Calculated properties

Task: estimate the DFT-HSE06 result for Cs2KCo3Se6 (#12).
Answer: cell volume per atom 22.9 Å^3/atom

Task: estimate the DFT-HSE06 result for ZrHf2Ru (#99).
Answer: cell volume per atom 19.8 Å^3/atom

Task: estimate the r2SCAN+rVV10 result for ordered LiSnBr0.5Cl2.5 (#1).
Answer: cell volume per atom 24.9 Å^3/atom

Experimentally, unstrained C (Fd-3m) has a volume of 5.67 Å³/atom (323 K, diffraction).
Q: What does DFT (LDA) give for carbon (C) (#227) (uniaxial strain ε = +1.2% along [111])?
A: The cell volume per atom is 5.5 Å^3/atom.

Q: What does DFT (LDA) give for ordered In0.8Ga0.2Sb (#44)?
A: The cell volume per atom is 32.5 Å^3/atom.

Task: estimate the MACE-MPA-0+D3(BJ) (machine-learned potential) result for SrCaNI (#164) (biaxially strained by -1% in the (0001) plane).
Answer: cell volume per atom 23.9 Å^3/atom

Task: estimate the SOGGA result for Mg2WPt3 (#123).
Answer: cell volume per atom 15.2 Å^3/atom

Q: What does r2SCAN+SOC give for La2PdCuGe2 (P-6m2)?
A: The cell volume per atom is 22.7 Å^3/atom.

Task: estimate the PET-OMat-S+D3(BJ) (machine-learned potential) result for ordered WS1.5Te0.5 (#156) (uniaxial strain ε = +2% along [11-20]).
Answer: cell volume per atom 19.3 Å^3/atom

Q: What does DFT-r2SCAN give for ordered Mg0.5Zn0.5S0.75Te0.25 (#38) (uniaxial strain ε = -3.6% along [010])?
A: The cell volume per atom is 23.1 Å^3/atom.

Task: estimate the PET-MAD-S 1.6 (machine-learned potential) result for Al2B4As3Sb3 (#156).
Answer: cell volume per atom 18.9 Å^3/atom

Q: What does PET-OMat-S (machine-learned potential) give for ordered SrSe0.25S0.75 (#221)?
A: The cell volume per atom is 28.8 Å^3/atom.

Experiment gives Ag2LaSi2 (I4/mmm) a volume of 19.63 Å³/atom (diffraction).
Task: estimate the SCAN+rVV10 result for Ag2LaSi2 (#123).
Answer: cell volume per atom 19.4 Å^3/atom

Task: estimate the HSEsol+SOC result for Mo3Ru (#71).
Answer: cell volume per atom 14.7 Å^3/atom

Q: What does rev-vdW-DF2 give for HfTa2Al4 (#139)?
A: The cell volume per atom is 17.4 Å^3/atom.

Task: estimate the DFT-r2SCAN result for KC2N2Br (#12).
Answer: cell volume per atom 23.3 Å^3/atom